First-principles data

- monoclinic Y4CoPtPd (P2/m, no. 10): HSE06 density of states within about 0.4 eV of the Fermi level 0.483 states/eV per atom
- Ga2AlP3 (Cm): WC hole mass (harmonic mean over directions) 0.310 m_e
- InNbP2O8 (C2/m), at 3 GPa: r²SCAN+rVV10 computed smallest direct gap 1.002 eV
- monoclinic CaGe2O5, at 12 GPa: MVS computed smallest direct gap 4.530 eV
- BiGa2AlN4 (Aem2): r²SCAN-L (remark: doubtful: it includes the strain energy of another functional's geometry) energy relative to the I-4 order 3.049 meV/atom
- tetragonal magnesium telluride (P42/mnm, no. 136), -1% [100] uniaxial strain: r²SCAN+SOC volume 35 Å³ per atom [expt.: unstrained MgTe (P63mc): volume 32.42 Å³/atom (diffraction)]
- orthorhombic Hf2NbIn (Cmcm, no. 63): r²SCAN volume 21 Å³ per atom
- trigonal Zr2TiS6 (P-31c, no. 163): PBE0-1/3 computed band gap 2.5 eV
- rhombohedral LaAlS3 (R-3c, no. 167), +3% [1-100] uniaxial strain, lateral dimensions fixed: PBEsol energy relative to the unstrained cell 7.008 meV/atom, uniaxial stress, positive in tension 3.613 GPa
- Na2LiTiCl6 (P-3m1): SevenNet-0 (machine-learned potential) volume 27 Å³ per atom
- tetragonal BaRuO4 (I41/amd, no. 141): vdW-DF-cx computed smallest direct gap 0.637 eV
- orthorhombic Cr2Fe (Cmcm, no. 63): r²SCAN density of states within about 0.2 eV of the Fermi level 0.802 states/eV per atom, spin polarisation near the Fermi level 29.63 %, largest spin moment on one atom 2.438 μB, energy relative to the Fmmm structure 53.77 meV/atom
- RbAlHf2O6 (P4/mmm): HSE06 computed band gap 4.0 eV
- rhombohedral SnPb4Se5 (R-3m, no. 166), +2.4% [1-100] uniaxial strain, lateral dimensions fixed: HSE06 computed smallest direct gap 0.645 eV
- orthorhombic Ba2AuN (Cmcm, no. 63), (001) plane strained biaxially by -2%: r²SCAN longest distance from N to its first shell of neighbours 2.907 Å, strain normal to the (001) plane 1.728 %
- orthorhombic Sc4PAsBi2 (Cmmm, no. 65), P2/m site ordering, fraction of unlike pairs = 62%: PBEsol volume 23 Å³ per atom